DFT results

face-centered cubic ruthenium metal, biaxially strained by +1% in the (111) plane by rSCAN => density of states within about 0.2 eV of the Fermi level 1.069 states/eV per atom, mean Fermi velocity 6.944 10⁵ m/s, energy relative to the unstrained cell 5.766 meV/atom, mean in-plane stress, positive in tension 6.854 GPa
NiMnSb₂O₈ in Cmmm by PET-OMat-S (machine-learned potential) => bulk modulus 173 GPa
Cs₂BaPb₂Te₄ in C2/m by AM05 (remark: doubtful: it includes the strain energy of another functional's geometry) => formation energy -1.00 eV per atom
K₂CuAgHf₂S₆ in Amm2 by GAM => onset of strong absorption (10 per μm) 2.370 eV, reflectance at 589 nm 27.95 %, refractive index at 589 nm 3.224, extinction coefficient at 589 nm 0.240, refractive index at 193 nm 2.079, extinction coefficient at 193 nm 1.635
TaCr2BC in Pmc21 by DFT-HSE06 => density of states within about 0.2 eV of the Fermi level 0.450 states/eV per atom
tungsten disulphide, nanosheet, biaxial in-plane strain ε = +1% by DFT-r2SCAN => calculated smallest direct gap 1.788 eV
Pb₂BO₃Br in P321 by DD-r²SCANH => calculated smallest direct gap 5.205 eV; vs expt.: band gap = 3.33 eV (UV absorption edge)
CFN in Pmmn by DFT (LDA) => calculated smallest direct gap 6.070 eV
Hf5S2Se4Te4 in P3m1 by rev-vdW-DF2 => formation energy -1.20 eV per atom
Pt₅CuAl₄ in P4/mmm by DFT-PBEsol => density 13.54 g/cm³, mean distance to the nearest neighbour 2.612 Å, lattice constant a 3.171 Å, lattice constant c 13.99 Å, mean distance from the Pt site to its first shell of neighbours 2.737 Å
ilmenite-type nickel(II) titanate by GAM (remark: not the ground state) => calculated band gap 0.73 eV
RbMnSe₂ in C2/c by DFT-HSE06 => magnetic moment 0.00 μB per atom